Within rev-vdW-DF2, C4H20B4Cl2N2O6 (P-1) (at a pressure of 3 GPa) (remark: doubtful) is found to have a harmonic mean of the directional hole effective masses of 5.266 m0. Within DFT-LDA, Sr4Sb2S (I4/mmm) is found to have a cell volume per atom of 34.4 Å³/atom. Y2Se3 (P-3m1) (shear strain of +2.25% between the [1-100] and [0001] directions) was studied in DFT (PBEsol), where its harmonic mean of the directional hole effective masses equals 0.258 m0, its 50th-percentile optical transition energy equals 4.259 eV, its strain energy equals 1.560 meV/atom and its shearing stress (τ) equals 0.861 GPa. Within r2SCAN+SOC, Hf2FeIr2NiAl2 (P-4m2) (remark: doubtful) is found to have a maximum spin magnetic moment on a single atom of 0.740 μB. ordered GeS0.5Te0.5 (R3m) was studied in DFT (PBEsol) (remark: without LO-TO splitting), where its highest phonon wavenumber at q = 0 (without LO–TO splitting) equals 207 cm^-1. Ca2Cd4Zn3Ga (P-4m2) was studied in DFT (r2SCAN), where its formation energy from the elements equals -0.22 eV per atom. ordered Mg0.4Zn0.6S0.2Se0.8 (R3m) was studied in PET-OMat-S (machine-learned potential), where its formation energy from the elements equals -0.93 eV per atom. Within r2SCAN+D4, CSe2 (Cmce) (at a pressure of 0.5 GPa) is found to have a calculated smallest direct gap of 2.188 eV. Within GLLB-SC, MgHg2Zn3Te6 (Pmm2) (at a pressure of 3 GPa) is found to have a harmonic mean of the directional hole effective masses of 0.225 m0. Ta5Rh (Cmmm) (+1% uniaxial strain along [100]) was studied in DFT (r2SCAN), where its cell volume per atom equals 17.2 Å³/atom. Within vdW-DF3-opt1, ordered Mg0.2Cd0.8S0.2Te0.8 (I-4m2) is found to have a calculated smallest direct gap of 0.808 eV. Within DFT (PBEsol), YO2 (P42/mnm) is found to have a calculated E_gap of 0.00 eV. Within HISS, BeSnPSb (Cc) is found to have a calculated E_gap of 0.92 eV. ordered Ga0.625Al0.375Te0.375Se0.625 (P3m1) was studied in PBEsol+D3(BJ) (remark: doubtful: it includes the strain energy of another functional's geometry), where its formation energy from the elements equals -0.40 eV per atom. Within DFT (r2SCAN), ordered In0.6Ga0.4As0.6Sb0.4 (Imm2) is found to have an a of 4.322 Å, a b lattice parameter of 4.339 Å, a lattice parameter c of 30.55 Å, a crystal density of 5.519 g/cc, an avg. NN distance rNN of 2.615 Å and a distance from gallium to the closest atom in its first coordination shell of 2.528 Å. Within r2SCAN+D3(BJ), Cs2HfO3 (Cmcm) is found to have a minimum optical phonon frequency ω_min at the Γ point (imaginary modes negative) of 46.30 cm^-1, an average high-frequency dielectric constant of 3.308 and a direction-averaged n(0) of 1.819. C4H8N10O8 (P-1) (-1.6% equibiaxial strain in (010)) was studied in r2SCAN+D3(BJ), where its cell volume per atom equals 9.3 Å³/atom. When unstrained C4H8N10O8 (P-1) is measured, the volume is 9.79 Å³/atom (296 K, diffraction). RbGeO (I4/mmm) was studied in HSE03, where its calculated E_gap equals 0.00 eV. Sc3InO (Pm-3m) was studied in SevenNet-0 (machine-learned potential), where its longitudinal sound velocity vl (polycrystalline) equals 5.468 km/s, its polycrystalline shear wave velocity equals 2.842 km/s and its Debye temperature (elastic) equals 364.2 K. TaS2 (R-3m) (ε = +3.6% along [11-20], all other strain components zero) was studied in vdW-DF, where its electronic density of states near the Fermi level (within about 0.2 eV) equals 0.589 states/eV per atom. FrKMnF5 (Pmmm) (shear strain of +3.6% between the [001] and [100] directions) was studied in AK13, where its maximum spin magnetic moment on a single atom equals 3.787 μB. Mg6MnAs2 (P-62m) (50% unlike-species pairs, P-62m ordering) was studied in r2SCAN+SOC, where its magnetic moment equals 0.46 Bohr magnetons per atom. Within DFT (PBEsol), MnFePt2Ni4 (P-4m2) is found to have a formation energy from the elements of -0.15 eV per atom. Mn2Ti2CSi2 (I4/mmm) was studied in PET-OMat-S (machine-learned potential) (remark: without LO-TO splitting), where its highest phonon wavenumber at q = 0 (without LO–TO splitting) equals 737 cm^-1.